DFT results

* Na2ZnGeO4 (C2221), (010) surface, 7.7 Å film: PBEsol+D3 calculated energy gap 2.40 eV
* orthorhombic Ga5InAs6 (Pmm2), neutral interstitial As, 24-atom cell, μi = μi(pure element): MACE-MPA-0 (machine-learned potential) formation energy 2.54 eV
* hexagonal AgCo (P-6m2): LDA net spin moment 0.83 Bohr magnetons per atom
* orthorhombic titanium monosilicide (TiSi) (Cmmm), (010) face, t_film = 10.5 Å: r2SCAN vacuum work function 3.63 eV
* orthorhombic MnLaSi2 (Cmcm): LAK average DOS within approximately ±0.4 eV of the Fermi level 0.454 states/eV per atom, spin polarization near EF 3.72 %, largest local spin magnetic moment μ_spin 2.438 μ_B; vs experimental value: ordered moment = 2.07 μB (for Mn, 2 K, neutron powder diffraction)
* monoclinic SnSSe (Cm), nanosheet, 2L: r²SCAN+D3(BJ) (remark: doubtful) EA 5.14 eV
* ε-FeSi-type nickel monosilicide, (001) face, t_film = 8.9 Å: RPBE average DOS within approximately ±0.2 eV of the Fermi level 0.320 states/eV per atom
* beta-silicon nitride: HSE06@PBE calculated energy gap 5.71 eV; vs experimental value: Si3N4 (amorphous): band gap = 5.0 eV (stoichiometric)